With r2SCAN, we obtain for Na6CdSn2 (#12) a volume of 28.9 Å³ per atom. With HSE06+D3, we obtain for SiH3F2NOS (#2) (under 0.5 GPa pressure) a volume of 13.2 Å³ per atom. Calculations on Pb5SnSe6 (#164) (uniaxial [0001] strain of +2%) with PET-OMAD-S (machine-learned potential) yield a volume of 28.2 Å³ per atom. With HISS, we obtain for Zr3PtNiMnAl3 (#174) a volume of 16.3 Å³ per atom. With r2SCAN, we obtain for CuH2OCl (#51) a volume of 11.3 Å³ per atom. Calculations on CoNi2 (Cmcm) with PBEsol yield a volume of 10.4 Å³ per atom. Calculations on FeNi5 (Pmmm) with EAM (force field) yield a volume of 11.0 Å³ per atom. With PBEsol, we obtain for Mg2AlBiO6 (#146) a volume of 10.7 Å³ per atom. Calculations on Co2Ni2GeSi (#99) with r2SCAN (remark: doubtful) yield a volume of 11.6 Å³ per atom. Calculations on BaSrNi2Sn2 (#8) ((001) biaxial strain, ε = +1.5%) with PBEsol yield a volume of 25.4 Å³ per atom. With MS2, we obtain for palladium monotelluride (#186) (remark: doubtful: it relaxed to a cell whose proportions differ from the given one's by over 8%) a volume of 24.6 Å³ per atom. Experimentally, PdTe (P63/mmc) has a volume of 21.17 Å³/atom (diffraction). With PBEsol, we obtain for PuSi3 (P4/mmm) a volume of 15.7 Å³ per atom. Calculations on KTlI2 (#166) (under 4 GPa pressure) with N12 yield a volume of 36.5 Å³ per atom. Calculations on Rb2PdS2 (Cmc21) with PBEsol yield a volume of 26.5 Å³ per atom. With HSE06, we obtain for pilsenite (Bi4Te3) a volume of 35.2 Å³ per atom. Measurements on it find a volume of 34.22 Å³/atom (diffraction). Calculations on Sc6YGaN8 (#5) with r2SCAN yield a volume of 11.7 Å³ per atom. Calculations on C2H8MgN2O4Te2 (#14) (under 8 GPa pressure) with r²SCAN+rVV10 yield a volume of 10.5 Å³ per atom. With MACE-MPA-0 (machine-learned potential), we obtain for Pt8Zr (#139) a volume of 16.1 Å³ per atom. With SevenNet-0 (machine-learned potential), we obtain for MnFeCo2Ni (#42) ((001) biaxial strain, ε = +1.2%) (remark: doubtful: it relaxed to a cell whose proportions differ from the given one's by over 8%) a volume of 11.0 Å³ per atom. Calculations on Hf2CoPd3Ge3 (#38) with HSE06 yield a volume of 15.8 Å³ per atom. With rev-vdW-DF2, we obtain for VPt2S2Se4 (#156) (ferromagnetic (10-10) sheets with alternating magnetization) a volume of 19.8 Å³ per atom. Calculations on SnMn3STe3 (#156) with SevenNet-l3i5 (machine-learned potential) yield a volume of 32.7 Å³ per atom. With r2SCAN, we obtain for VMnFeGa (#93) (remark: doubtful: the cell isn't fully relaxed) a volume of 12.8 Å³ per atom. With r2SCAN, we obtain for YSc2Pd3 (#123) (under 2.5 GPa pressure) a volume of 18.6 Å³ per atom.